Calculated properties

LDA gives Te₅Se (space group P1, No. 1) a mean atomic volume of 29.6 Å^3/atom.
SevenNet-l3i5 (machine-learned potential) gives φ-In₂Ag (space group I4/mcm, No. 140) a mean atomic volume of 23.5 Å^3/atom. Experimentally, it has a volume of 22.17 Å³/atom (diffraction).
PBEsol+U predicts that cobalt phosphoselenide (space group P2₁3, No. 198) has a mean atomic volume of 14.1 Å^3/atom.
r²SCAN+SOC gives ordered Si₀.₅Sn₀.₅ (space group Cm, No. 8) a mean atomic volume of 26.9 Å^3/atom.
HSE06 predicts that ScSbS₂ (space group P1, No. 1) has a mean atomic volume of 25.3 Å^3/atom.
GFN1-xTB (tight binding) gives diamond-cubic germanium (space group Fd3̄m, No. 227) a mean atomic volume of 24.4 Å^3/atom. As measured, it has a volume of 22.64 Å³/atom (298 K, diffraction).
PBEsol gives Al₃P₂As (space group Imm2, No. 44) ((100) biaxial strain, ε = +1.5%) a mean atomic volume of 21.7 Å^3/atom.
PBEsol gives MoTa₅N₆ (space group P6̄2m, No. 189) a mean atomic volume of 10.5 Å^3/atom.
MACE-MPA-0 (machine-learned potential) predicts that ordered Sc₀.₂₅In₀.₂₅Al₀.₅N (space group C2/m, No. 12) ((001) biaxial strain, ε = +1%) has a mean atomic volume of 10.5 Å^3/atom.
vdW-DF-cx gives La5Ag (space group P4/mmm) (+3% biaxial strain in the (110) plane) a mean atomic volume of 32.2 Å^3/atom.
vdW-DF-C09 gives aluminium monotelluride (space group Fm3̄m, No. 225) (+0.75% strain applied along the [001] axis) a mean atomic volume of 25.3 Å^3/atom.
r²SCAN+rVV10 predicts that Cd3ZnS3Te (space group R3m) has a mean atomic volume of 25.6 Å^3/atom.
LDA predicts that Sn2GeSTe2 (space group P3m1) has a mean atomic volume of 26.7 Å^3/atom.
PBEsol gives CdCu₄Sc (space group F4̄3m, No. 216) a mean atomic volume of 14.0 Å^3/atom.
PET-OMat-S (machine-learned potential) gives LaCsSTe (space group R3m, No. 160) a mean atomic volume of 38.2 Å^3/atom.
r2SCAN gives ScNa₂O₆Br (space group R3̄, No. 148) a mean atomic volume of 10.9 Å^3/atom.